Calculations on trigonal Al6Se5S (P3m1, #156) (ε_biax = +3% in the (0001) plane, all other strains zero) with rev-vdW-DF2 yield a hole mass (harmonic mean over directions) of 0.426 m_e, an energy relative to the unstrained cell of 15.04 meV/atom and a mean in-plane stress, positive in tension of 3.154 GPa.
Calculations on TiCo3 (Pm-3m) (on the lattice of ZrCo3) with DFT (r2SCAN) (remark: doubtful) yield a net magnetic moment of 0.73 μB/atom.
Calculations on orthorhombic Ba3Ga2Ge2 (Immm, #71) with MACE-MPA-0 (machine-learned potential) yield a volume of 31.3 Å³/atom.
Calculations on tetragonal CSe2 (carbon diselenide) (P42/mnm, #136) (under 3 GPa) with HSE12+SOC yield a calculated band gap of 2.17 eV.
With hybrid DFT (HSE06), we obtain for trigonal CdZn5SSe5 (P3m1, #156) (-2.4% [11-20] uniaxial strain, lateral dimensions fixed) a calculated band gap of 2.29 eV.
With hybrid DFT (HSE06), we obtain for CrFeB4 (P6/mmm) (remark: doubtful: it relaxed to a cell whose proportions differ from the given one's by over 8%) a calculated band gap of 0.00 eV.
Calculations on trigonal Al5InSb2As4 (P3m1, #156) with DFT (PBEsol) yield a hole mass (harmonic mean over directions) of 0.176 m_e and a median energy of the optical transitions of 3.777 eV.
Calculations on hexagonal tricobalt nitride (magnetic ordering: ferromagnetic) with DFT (r2SCAN) yield a volume of 9.6 Å³/atom.
Calculations on Ba2ZrGeO6 (P4/mmm) (P4/mmm order with 67% unlike pairs) with hybrid DFT (HSE06) yield a volume of 13.2 Å³/atom.
With hybrid DFT (HSE06), we obtain for tetragonal Sr2TeSe2 (I4/mmm, #139) (under 1 GPa) a lattice constant a of 4.289 Å, a lattice constant c of 16.44 Å, a density of 5.059 g/cm³, a mean distance to the nearest neighbour of 2.926 Å, a shortest distance from Te to its first shell of neighbours of 2.815 Å and a longest distance from Te to its first shell of neighbours of 2.815 Å.
With PET-OMat-S (machine-learned potential), we obtain for tetragonal MnPb4S2Te3 (I4mm, #107) a lowest optical phonon at the zone centre (negative if imaginary) of -57.75 cm⁻¹.
Calculations on alpha-tungsten(VI) chloride with HSE06+D3 (remark: doubtful) yield a hole mass (harmonic mean over directions) of 4.409 m_e.
With TASK, we obtain for tetragonal ordered CaSn0.5Ge0.5O3 (I4/m, #87) (constrained to the Ca2TiGeO6 lattice) a median energy of the optical transitions of 12.16 eV.
Calculations on tetragonal Zr2ZnAl (P4/mmm, #123) with SevenNet-l3i5 (machine-learned potential) (remark: doubtful: it relaxed to a cell whose proportions differ from the given one's by over 8%) yield a bulk modulus of 102 GPa.
With DFT (r2SCAN), we obtain for monoclinic Sr3SnGe5P6 (Cm, #8) a volume of 22.9 Å³/atom.
Calculations on rhombohedral CsNa2As (R3m, #160) with hybrid DFT (HSE06) yield a volume of 37.2 Å³/atom.
With PET-OMAD-S (machine-learned potential), we obtain for Nb8Tl (I4/mmm) a formation energy of 0.09 eV/atom.
Calculations on cubic PdCl2 (palladous chloride) (Pa-3, #205) with HISS yield a volume of 18.9 Å³/atom. As measured, PdCl2 (Pnnm) has a volume of 23.33 Å³/atom (diffraction).
Calculations on monoclinic La5Ga4 (C2/m, #12) with DFT (PBEsol) yield a calculated band gap of 0.00 eV.
Calculations on tetragonal BiAgSe2 (P-421m, #113) with HSEsol yield a calculated smallest direct gap of 0.968 eV.
Calculations on tetragonal FeRuPt4Ni4 (P4mm, #99) (ε_biax = +1.5% in the (110) plane) with DFT (PBEsol) yield a density of states within about 0.2 eV of the Fermi level of 1.383 states/eV per atom, a spin polarisation near the Fermi level of -38.09 %, a largest spin moment on one atom of 2.822 μB, an energy relative to the unstrained cell of 5.747 meV/atom and a mean in-plane stress, positive in tension of 4.692 GPa.
With DFT (r2SCAN), we obtain for Lu6Se5 (C2/m) (on the lattice of Sc6Se5) an elastic Debye temperature of 256.2 K.
Calculations on rhombohedral ZnSnO3 (zinc tin trioxide) (R-3c, #167) with DFT (PBEsol) yield a volume of 11.5 Å³/atom.
With r2SCAN+rVV10, we obtain for rhombohedral bismuth iron oxide (R3c, #161) a mean electron effective mass of 3.43 m_e.